Fe2Ca5N6 (space group C2/c, No. 15), double counting: following, bands: pbesol, kelvin: 600 by PBEsol+DMFT at 600 K, paramagnetic -> paramagnetic DMFT band gap 0.0 eV, DMFT persistent local moment 1.66 μB, instantaneous local moment from dynamical mean-field theory 2.28 μB
AgCu5Co4La2 (space group Cmmm, No. 65) by r2SCAN (remark: the magnetic order is undecided) -> net magnetic moment μ 0.23 μB per atom
Sr3O5H4 (space group P-3m1, No. 164) by r2SCAN+rVV10 -> crystal density 3.56 g/cm3, energy relative to the most stable decomposition products 40 meV per atom, energy of cohesion 4.60 eV atom⁻¹
ZnTc4Hf3 (space group Im-3m, No. 229) by r2SCAN -> net magnetic moment μ 0.00 μB per atom
CaFeO2 (space group P-421m), start: r²SCAN by spin-polarised G0W0@r2SCAN -> E(lowest empty d) − E_CBM (G0W0, r2SCAN starting point) 0.00 eV
Li2B3O4N (space group Cmc21) by r2SCAN -> compression modulus 183 GPa
CrNaTe2 (space group P-3m1, No. 164) by r2SCAN (remark: the magnetic order is undecided) -> largest atomic magnetic moment 3.22 μB, volume magnetization μ_0M 0.00 T, energy of the lowest non-ferromagnetic order relative to the ferromagnetic state -1 meV per magnetic atom; vs observed: saturation moment per atom = 0.65 μB (single crystal, in a saturating field, 2 K, SQUID magnetometry)
GaAlO3 (space group R3c) by HSE06 -> computed smallest direct gap 5.97 eV; vs observed: GaAlO3 (alloy, R-3c): band gap = 6.45 eV (film, XPS energy-loss onset)
Ti3OsIr (space group I4mm) by r2SCAN -> crystal density 11.66 g/cm3, energy relative to the most stable decomposition products 20 meV per atom, energy of cohesion 6.63 eV atom⁻¹, DOS at the Fermi level 0.33 per eV per atom
Sn2Ru2Fe2NbTi (space group P-4m2, No. 115) by r2SCAN -> crystal density 9.42 g/cm3, energy relative to the most stable decomposition products 115 meV per atom, energy of cohesion 5.20 eV atom⁻¹, DOS at the Fermi level 0.47 per eV per atom
NaScTe2 (space group P63/mmc) by r2SCAN+rVV10 -> average volume per atom 28.9 Å³ per atom
BiInCs2 (space group I41cd, No. 110) by r2SCAN+rVV10 -> crystal density 5.28 g/cm3, energy relative to the most stable decomposition products 81 meV per atom, energy of cohesion 2.12 eV atom⁻¹
GeO2 (space group C2/m, No. 12) by DD-RSH-CAM with spin-orbit coupling -> computed energy gap 7.60 eV; vs observed: GeO2 (rutile, P42/mnm): band gap = 4.6 eV
SrSc2SiO6 (space group P4/nmm) by r2SCAN -> net magnetic moment μ 0.00 μB per atom
Mn7Mg (space group Im-3m, No. 229) by r2SCAN -> E_f 0.04 eV atom⁻¹
SnS3 (space group P-3, No. 147) by r2SCAN+rVV10 -> crystal density 3.78 g/cm3, energy relative to the most stable decomposition products 28 meV per atom, energy of cohesion 3.54 eV atom⁻¹
M-type hexaferrite Fe12SrO19 by r2SCAN+U -> E_f -1.80 eV atom⁻¹
MoWS8 (space group P1, No. 1) by r2SCAN+D4 -> compression modulus 26 GPa
TeS (space group P3121) by r2SCAN+D4 -> crystal density 4.53 g/cm3, energy relative to the most stable decomposition products 50 meV per atom
α-Sr3P2O8 by r2SCAN -> crystal density 4.52 g/cm3, energy relative to the most stable decomposition products -48 meV per atom, energy of cohesion 5.84 eV atom⁻¹; vs observed: density = 4.53 g/cm³ (trigonal)
CaLa3Mg5 (space group R-3) by r2SCAN -> E_f -0.10 eV atom⁻¹
CaTl2O2 (space group P-3m1, No. 164), no spin by r2SCAN -> crystal density 8.16 g/cm3, energy of cohesion 4.09 eV atom⁻¹
K8Ag2MoS8 (space group C2) by r2SCAN -> crystal density 2.39 g/cm3, energy relative to the most stable decomposition products 37 meV per atom, energy of cohesion 3.25 eV atom⁻¹
Li4SeO5 (space group I4/m, No. 87) by r2SCAN -> net magnetic moment μ 0.00 μB per atom
MgBeC (space group P4/nmm) by HSE06 -> computed energy gap 2.17 eV
Hf2SrBaN4 (space group R-3m, No. 166) by r2SCAN -> crystal density 8.88 g/cm3, energy relative to the most stable decomposition products 111 meV per atom, energy of cohesion 5.95 eV atom⁻¹
Mo4MnCoNiB7N7Se2S6Cl6(0001) (space group P-3, No. 147) by r2SCAN+rVV10 -> valence band maximum below the vacuum level 5.79 eV
Fe6Al9Ge (space group P4mm) by r2SCAN -> average volume per atom 12.5 Å³ per atom
Al4Mn3Si2 (space group C2, No. 5) by r2SCAN -> computed energy gap 0.00 eV
Sc2Zn2O5 (space group Pc, No. 7) by r2SCAN -> net magnetic moment μ 0.00 μB per atom
MnCdGeO4 (space group Imma, No. 74) by r2SCAN+U+rVV10 -> compression modulus 158 GPa
Cd2O2HF (space group C2/m, No. 12) by HSE06 -> computed energy gap 1.52 eV